compound	symmetry	case	method	remark	highest zone-center phonon [cm-1]	measured
cubic Cs₂NaAlF₆	-	biaxially strained by +2% in the (001) plane, cell otherwise fixed	PET-OMat-S (machine-learned potential)	without LO-TO splitting	489	-
Li₂PbGeS₃Se	Cm	+1% equibiaxial strain in (010)	PBEsol	without LO-TO splitting	379	-
Hf₃MoIr₂	Cmmm	-	PBEsol	without LO-TO splitting	208	-
orthorhombic potassium niobium oxide	-	[001], [100] shear strain component = +2.25%	PBEsol	without LO-TO splitting	582	unstrained KNbO3 (orthorhombic perovskite, Amm2): highest zone-centre phonon = 602 cm⁻¹ (ceramic, 300 K, Raman scattering)